Cu2 Mo1 Pt3 [P4/mmm, #123]; mBEEF; atomic volume: 13.6 Å³/atom
C1 Cs1 F1 O3 Sr1 [P6̄m2, #187], +1.5% biaxial strain in the (11-20) plane; GGA-PBEsol; atomic volume: 17.6 Å³/atom
S2 Sn1 Zn1 [P3̄m1, #164]; PET-MAD-S 1.6 (machine-learned potential); atomic volume: 20.3 Å³/atom
δ-TaNO, -0.75% biaxial strain in the (001) plane; GGA-PBEsol; atomic volume: 13.0 Å³/atom; vs observed: unstrained TaNO (P21/c): volume 10.66 Å³/atom (diffraction)
Bi2 O1 Se2 [C2/m, #12]; rVV10; atomic volume: 26.3 Å³/atom
Al1 As3 Ga2 [F222, #22]; PET-MAD-S 1.6 (machine-learned potential); atomic volume: 18.6 Å³/atom
Ac1 Ag1 O1 S1 [P4/nmm, #129]; MACE-MPA-0+D3(BJ) (machine-learned potential); atomic volume: 18.9 Å³/atom
As3 Ga1 In3 P1 [P3m1, #156]; HSE06 hybrid DFT; atomic volume: 26.4 Å³/atom